First-principles data

- Ga3P2As (I-4m2, #119), (100) surface plane, t_film = 5.8 Å: PBE electron affinity 4.94 eV
- Ga2TeSe (Cm), sheet, 1 layer: HSE06@PBE (remark: doubtful) electron affinity 3.53 eV
- B1 aluminium nitride, (001) surface plane, t_film = 4.0 Å: r2SCAN electron affinity 1.56 eV; vs experiment: AlN (phase not stated): electron affinity = 1.9 eV (clean surface, approximate)
- ordered Zr0.5Hf0.5O2 (I-4m2, #119), (100) surface plane, t_film = 8.1 Å: PBE electron affinity 2.79 eV
- B3P2Sb (P3m1, #156), (11-20) surface plane, t_film = 8.5 Å: PBE electron affinity 4.77 eV
- rock-salt strontia, (110) surface plane, t_film = 9.0 Å: LDA electron affinity 1.67 eV; vs experiment: SrO (Fm-3m): electron affinity = 1 eV
- β-NaFeO2-type zinc germanium dinitride, (010) surface plane, t_film = 9.7 Å: HSE06@PBE electron affinity 4.14 eV
- MoSeTe, sheet: PBE (remark: doubtful) electron affinity 4.23 eV
- carbon (Fd-3m, #227), (111) surface plane, hydrogen-terminated film, 16.5 Å thick: HSE06@PBE electron affinity 0.72 eV
- zinc-blende gallium(III) nitride (F-43m, #216), (110) surface plane, t_film = 11.1 Å: PBE+D3(BJ) electron affinity 4.15 eV; vs experiment: GaN (wurtzite, P63mc): electron affinity = 4.1 eV (298 K)
- Li2CdZnP2 (R3m, #160), (11-20) surface plane, t_film = 4.2 Å: PBE electron affinity 2.78 eV
- ordered WS1.5Se0.5 (Cm, #8), sheet, 2 ML: PBE (remark: doubtful) electron affinity 4.40 eV
- ordered PbS0.5Se0.5 (P4/mmm, #123), (110) surface plane, t_film = 6.0 Å: r2SCAN electron affinity 2.70 eV
- GeSi2N4 (P21/m), (010) surface, 6.0 Å film: PBEsol electron affinity 4.55 eV
- WSSe, neutral S vacancy in a sheet, 36-atom cell: PBE (remark: doubtful) electron affinity 4.45 eV
- NbVO5 (Cm, #8), (010) surface plane, t_film = 5.6 Å: PBEsol electron affinity 4.81 eV
- bismuth(III) telluride (R-3m, #166), sheet, 2 ML: PBE+D3(BJ) electron affinity 4.42 eV; vs experiment: Bi2Te3 (R-3m): electron affinity = 5.2 eV
- ordered Ge0.8Si0.2 (C2/m, #12), (100) surface plane, hydrogen-terminated film, 17.2 Å thick: PBEsol electron affinity 3.77 eV
- elemental silicon, (111) surface plane, hydrogen-terminated film, 6.3 Å thick: revTPSS electron affinity 3.57 eV
- ordered Sn0.5Ge0.5O2 (P2_1/c, #14), (010) surface plane, t_film = 9.3 Å: HSE03 electron affinity 6.07 eV
- 4H-germanium, (0001) surface plane, hydrogen-terminated film, 19.7 Å thick: r²SCAN+D3(BJ) electron affinity 4.02 eV
- hafnium dioxide (P4_2/nmc, #137), (100) surface plane, t_film = 5.4 Å: HSE03 electron affinity 1.67 eV; vs experiment: HfO2 (phase not stated): electron affinity = 2.7 eV
- GaAl4PAs4 (R3m, #160), (11-20) surface plane, t_film = 4.0 Å: PBEsol+D3(BJ)-ATM electron affinity 3.84 eV
- cuprous iodide (P4/nmm, #129), sheet, 5 ML: PBEsol+D3(BJ) electron affinity 3.08 eV; vs experiment: CuI (F-43m): electron affinity = 3 eV
- HfSiC2 (P3m1, #156), (11-20) surface plane, t_film = 10.0 Å: LDA electron affinity 2.74 eV
- GeCrTe3, Sb substituting for Ge in a sheet, 1 in 6: PBE (remark: doubtful) electron affinity 4.79 eV
- ordered AlP0.6As0.4, (100) film, ≈8-Å-thick layer, film plane {110} in the underlying cubic frame, outermost As exchanged for Sb: PBE electron affinity 4.18 eV
- SnGeSb4Te8 (C2/m), sheet, 1 layer: rev-vdW-DF2 electron affinity 4.38 eV
- Sr4CuCoN4 (C2/m), (100) surface, 12.4 Å film: r2SCAN electron affinity 1.71 eV
- α-germanium monoselenide (Pnma, #62), sheet, 3 ML: PBE electron affinity 3.61 eV; vs experiment: GeSe (Pnma): electron affinity = 4.27 eV (ionisation energy less the band gap)
- tungstenite (tungsten disulphide) (P6_3/mmc, #194), sheet, 1-layer: rev-vdW-DF2 electron affinity 4.01 eV; vs experiment: WS2 (R3m): electron affinity = 3.62 eV (film, 1 layer, inverse photoemission with UPS)
- ordered CdSe0.5Te0.5 (P3m1, #156), (11-20) surface plane, t_film = 9.1 Å: PBE electron affinity 4.11 eV